Computed values

Compound	Symmetry	System	lab value	Method	Remark	Result
AlTaN2O	Cc	neutral O interstitial, 40-atom cell	-	HSE06	-	theoretical largest eigenvalue gap in the neighborhood of the Fermi level 4.103 eV; theoretical occupied-unoccupied gap 4.103 eV
Al2CS	R3m	(11-20) surface, 6.9 Å film	-	HSEsol	-	IP 5.38 eV
L21 Ni<sub>2</sub>MnSn	-	(110) face, 8.6-Å-thick slab	-	PBE	-	work function φ 4.40 eV
trigonal GeSi<sub>4</sub>C	P3m1, #156	Bi on the Ge site (Bi<sub>Ge</sub>), 1 in every 4 substituted	-	PBEsol	-	electronic DOS in a window of about ±0.4 eV centered on the Fermi energy 0.215 states/eV per atom
orthorhombic intermetallic TiFe<sub>3</sub>Co<sub>2</sub>	Cmmm, #65	(100) face, 4.0-Å-thick slab	-	AM05	doubtful: it includes the strain energy of another functional's geometry	surface formation energy 2.76 J/m^2
rhombohedral Si<sub>2</sub>CGe	R3m, #160	neutral interstitial F atom (F<sub>i</sub>), 28-atom supercell	-	RPBE+D3	-	electronic DOS in a window of about ±0.4 eV centered on the Fermi energy 0.180 states/eV per atom
hexagonal MgCo<sub>6</sub>Si<sub>2</sub>Ge<sub>4</sub>	P-6m2, #187	-	-	PET-OMat-S (machine-learned potential)	-	E<sub>f</sub> -0.30 eV atom⁻¹
orthorhombic hafnium tantalum carbide HfTa<sub>2</sub>C<sub>3</sub>	Immm, #71	-	-	PBE	-	volume 11.6 Å3/atom
monoclinic tungsten molybdenum oxide WMoO<sub>6</sub>	Pm, #6	two-dimensional structure, 1-layer	-	rVV10	doubtful	electron affinity χ 7.59 eV
rhombohedral PbSnSeTe	R3m, #160	(11-20) face, 8.9-Å-thick slab	-	PBE	-	average nearest-neighbor distance ⟨d<sub>NN</sub>⟩ 2.871 Å; slab thickness d between the centres of the outermost atoms 6.947 Å; shortest interatomic distance 2.779 Å
rock-salt scandium arsenide	Fm-3m, #225	-	-	r²SCAN	-	electronic DOS in a window of about ±0.4 eV centered on the Fermi energy 0.107 states/eV per atom
MgZn4S3Se2	R3m	Cl substituting for S (next to 1 Mg and 3 Zn), 16.7% Cl	-	PBE	-	lattice constant a 3.984 Å; c-axis lattice parameter 49.97 Å; average distance from the dopant site to its 4 nearest neighbors 2.725 Å; relative change in volume per atom 3.563 %
tetragonal intermetallic MnFeNi<sub>2</sub>	I-4m2, #119	(100) face, 7.1-Å-thick slab	-	PET-OMat-S (machine-learned potential)	-	surface formation energy 2.30 J/m^2
indium arsenide (InAs)	-	film, in (110) orientation,, approximately 9 Å thick	-	WC	-	IP 4.90 eV
HfZr2S6	P-3m1	(11-20) surface, 9.3 Å film	-	LDA	-	IP 5.43 eV
Na2Te	Pnma	-	Na2Te (fluorite, Fm-3m): density 2.93 g/cm³ (X-ray)	PBE	-	lattice constant a 7.951 Å; unit cell dimension b 4.802 Å; c-axis lattice parameter 9.389 Å; ρ 3.216 g/cc; average nearest-neighbor distance ⟨d<sub>NN</sub>⟩ 3.122 Å; shortest interatomic distance 3.070 Å
B2 nickel monoaluminide	Pm-3m, #221	(110) face, 4.1-Å-thick slab	work function 4.8 eV (single crystal, (110) face)	PBEsol	-	work function φ 4.83 eV
FeCo2Pt	Pmmm	(110) surface, 4.2 Å film	-	PBEsol	-	work function φ 5.21 eV
zirconium titanium sulfide Zr<sub>3</sub>TiS<sub>8</sub>	-	two-dimensional structure	-	HSE06	-	IP 6.88 eV
zinc-blende SiGe	-	P on the Si site (P<sub>Si</sub>), 1 in every 16 substituted	-	r²SCAN	doubtful: it includes the strain energy of another functional's geometry	substitution energy E<sub>sub</sub> 0.70 eV
Na2TaNbO6	C2	neutral Nb interstitial, 30-atom cell, from the pure elements	-	r²SCAN	-	formation enthalpy 3.06 eV
spinel cadmium indate	-	-	-	LDA	doubtful	harmonic mean of the directional hole effective masses 1.571 m0
KYS2	R-3m	(11-20) surface, 8.1 Å film	-	r2SCAN+D3(BJ)	-	electron affinity χ 2.02 eV
orthorhombic BC<sub>2</sub>N	P222<sub>1</sub>, #17	(110) face, 7.7-Å-thick slab	-	PBEsol	-	average nearest-neighbor distance ⟨d<sub>NN</sub>⟩ 1.441 Å; slab thickness d between the centres of the outermost atoms 6.497 Å; shortest interatomic distance 1.380 Å